{"compound": "CsPbF3", "space_group": "Pm-3m", "system": "with the lattice vectors of CsCaF3", "method": "DFT (PBE)", "frequency of the lowest Γ-point optical mode (negative values denote imaginary frequencies) [cm⁻¹]": -130.9}
{"compound": "KO4Cl", "space_group": "I4_1/a", "method": "DFT (PBE)", "volume per atom [Å³/atom]": 16.1, "experiment": "KO4Cl (Pnma): volume 14.80 Å³/atom (120 K, diffraction)"}
{"compound": "ordered Zr0.4Hf0.6N", "space_group": "I4/mmm", "method": "DFT (PBEsol)", "volumetric mass density [g/cm³]": 11.37, "mean NN distance [Å]": 2.238, "lattice parameter a [Å]": 3.193, "unit-cell parameter c [Å]": 22.58, "average Hf-site bond length (6 nearest neighbors) [Å]": 2.251}
{"compound": "Hf2CSi", "space_group": "Pmm2", "method": "PET-MAD-S 1.6 (machine-learned potential)", "frequency of the lowest Γ-point optical mode (negative values denote imaginary frequencies) [cm⁻¹]": 10.17}
{"compound": "ordered Cd0.5Zn0.5Te", "space_group": "Cm", "method": "bond-order (force field)", "volume per atom [Å³/atom]": 30.6}
{"compound": "ordered LuGa0.5Al0.5O3", "space_group": "R3", "method": "PBE+D3", "effective mass of electrons [m₀]": 0.38}
{"compound": "ordered NiHf0.5Ti0.5O3", "space_group": "R3", "system": "(0001) plane strained biaxially by +1.6%, remaining dimensions unchanged", "method": "DFT (PBEsol)", "net spin moment [μ_B/atom]": 0.40}
{"compound": "CsCl-type CsBr", "system": "pressure: 3 GPa", "method": "SCAN", "effective mass of electrons [m₀]": 0.49}
{"compound": "BaAu5", "space_group": "P6/mmm", "system": "under uniaxial strain of +4.5% in the [1-100] direction, other dimensions fixed", "method": "PBEsol+SOC", "theoretical energy gap [eV]": 0.00, "experiment": "unstrained BaAu5 (P6/mmm): band gap 0 eV (a metal, no gap)"}
{"compound": "zinc-blende GaSb", "system": "uniaxial strain ε = -0.8% along [001]", "method": "DFT (PBE)", "frequency of the lowest Γ-point optical mode (negative values denote imaginary frequencies) [cm⁻¹]": 215.2}
{"compound": "FeCoNi2", "space_group": "Cm", "system": "+3% biaxial strain in the (001) plane, other dimensions held", "method": "MACE-MPA-0 (machine-learned potential)", "strain-induced change in total energy [meV/atom]": 24.86, "average in-plane stress (σ_xx + σ_yy)/2 (tensile > 0) [GPa]": 10.99}
{"compound": "Au2BiScO4", "space_group": "P-3m1", "method": "DFT (PBEsol)", "effective mass of electrons [m₀]": 0.49}